Computed values

With r2SCAN+rVV10, we obtain for NdScSi (I4/mmm) a volume per atom of 24.2 A^3/atom. With r2SCAN with independent particles and HSE06's gap, at long wavelengths, we obtain for AlSiTe₃ (P3̄1m, No. 162) a Δn(ω→0) in the IPA of 0.468 and a static refractive index in the independent-particle approximation of 3.24. Calculations on Y₂Te₅ (Cmcm, No. 63) with r2SCAN+rVV10 yield a mean free path above which phonons carry half of the heat at 300 K (Boltzmann transport, r²SCAN) of 9.5 nm and a τ_4ph⁻¹/τ_tot⁻¹ for heat-carrying modes (r2SCAN-BTE, T = 300 K) of 10.3 %. With phonons alone in r2SCAN, at 300 K, we obtain for Th₅Pd₂ (C2/c, No. 15) a r2SCAN electron mean free path at 300 K of 1.5 nm. Calculations on Sb₃TeS₂ (P3̄m1, No. 164) with Meep, on r2SCAN+D4 yield a wire-grid polarisation extinction ratio for 193 nm light of 7.9 dB and a TM transmittance of the wire-grid polarizer at 193 nm of 22 %. Experiment gives CdTe (F-43m) a thermal conductivity of 5.222 W/(m K) (295 K, photopyroelectric diffusivity and effusivity). Calculations on zinc-blende CdTe (F-43m) (temperature: 300) with Boltzmann equation in r2SCAN yield an average lattice thermal conductivity at 300 K (r2SCAN) of 6.18 W m⁻¹ K⁻¹, a worst-direction phonon thermal conductivity kph at 300 K (Boltzmann transport, r2SCAN) of 6.18 W m⁻¹ K⁻¹, a κL,max/κL,min at 300 K (r2SCAN, BTE) of 1.00, an average phonon broadening relative to mode frequency at 300 K from the BTE with the r2SCAN functional of 2.70 % and an off-diagonal share of the lattice thermal conductivity at 300 K from r2SCAN Boltzmann transport of 1.77 %. With HSE06, we obtain for LiNiNbO₄ (P4₁22, No. 91) a formation energy from the elements of -2.30 eV/atom. With r2SCAN's bands fitted to HSE06's (without spin-orbit coupling), we obtain for PbSb2Te4 (R-3m) (temperature: 600, bands: hse06, carriers: holes, doping: 19) a HSE06 bandgap used in the calculation of 0.62 eV. With r2SCAN, we obtain for Zr₃Co₈Cu (R3m, No. 160) a magnetic moment per atom of 0.80 Bohr magnetons per atom. Calculations on Ga₄Al₂O₉ (P3̄c1, No. 165) with HSE06 yield a magnetic moment per atom of 0.00 Bohr magnetons per atom. Calculations on MgGeSb2 (I-42d) with derived from AMSET without the carriers' screening of phonons (r2SCAN's bands fitted to HSE06's, with spin-orbit coupling), and from the phonons' Boltzmann equation (r2SCAN+rVV10) yield a ZT_max (p-type, T = 300 K, calculated κph) of 0.052. Calculations on Cu₂TeSe₃(021) (Cc, No. 9) with r2SCAN yield a specific surface energy of 0.17 J m⁻².